First-principles data

| compound | space group | system | method | remark | result | experiment |
|---|---|---|---|---|---|---|
| In3LiSc3Si2 | No. 189 | same cell size and shape as Sc3CuIn3Si2 | BEEF-vdW | - | average DOS within approximately ±0.2 eV of the Fermi level 0.498 states/eV per atom | - |
| BaAgSeF | P4/nmm | +3% uniaxial strain along [100] | DFT (r2SCAN) | - | computed minimum direct energy gap 1.668 eV | - |
| In4LaY | F-43m | - | DFT (PBEsol) | - | wavenumber of the lowest-lying optical phonon at the Brillouin zone centre (negative if imaginary) 36.78 cm^-1; EPC constant λ 0.441; mean free path of electrons at 300 K 5.681 nm | - |
| Ti3Ir2PdAl3 | P-62m | - | DFT (r2SCAN) | - | mass per unit volume 8.646 g/cm³; mean nearest-neighbour (NN) spacing 2.602 Å; lattice parameter a 7.235 Å; lattice parameter c 3.031 Å; average distance from the Pd site to its 6 nearest neighbors 2.518 Å | - |
| As2CdK4 | No. 166 | - | DFT (r2SCAN) | - | V/N 38.4 Å³ per atom | volume = 38.42 Å³/atom (diffraction) |
| BaSe3Sr5Te3 | No. 8 | - | DFT (PBEsol) | - | computed bandgap 1.58 eV | - |
| HfSe5Sn2Te | No. 8 | - | r2SCAN+rVV10 | - | average DOS within approximately ±0.2 eV of the Fermi level 0.218 states/eV per atom | - |
| BrISb2Zn4 | No. 82 | - | DFT-LDA | - | ΔE_f -0.29 eV per atom | - |
| BeHg4S4Te | No. 44 | - | BEEF-vdW | - | average DOS within approximately ±0.2 eV of the Fermi level 0.102 states/eV per atom | - |
| AgZn5 | P-62m | - | DFT (r2SCAN) | - | V/N 14.5 Å³ per atom | - |
| BrCl2Cu2HgI | No. 1 | (001) biaxial strain, ε = +1.6% | PET-OMat-S (machine-learned potential) | without LO-TO splitting | highest Γ-point phonon frequency 222 cm^-1 | - |
| Pb3SeSnTe3 | No. 123 | (001) biaxial strain, ε = +1% | optB88-vdW | - | V/N 35.3 Å³ per atom | - |
| O4Pb2Sn | No. 1 | (001) biaxial strain, ε = +3% | rVV10 | - | wavenumber of the lowest-lying optical phonon at the Brillouin zone centre (negative if imaginary) 47.13 cm^-1 | - |
| RbKCl2F2 | Cmcm | - | DFT-LDA | doubtful: it includes the strain energy of another functional's geometry | ΔE_f -2.05 eV per atom | - |
| Mg2S3TeZn2 | No. 38 | under an applied pressure of 3 GPa | DD-r2SCANH | - | computed bandgap 2.71 eV | - |
| MoNi2Ru2 | No. 107 | +1.5% [001]/[110] shear strain | DFT (r2SCAN) | - | mean nearest-neighbour (NN) spacing 2.565 Å; shortest center-to-vertex distance in the Ru coordination polyhedron 2.539 Å; distance from ruthenium to the furthest atom in its first coordination sphere 2.769 Å | - |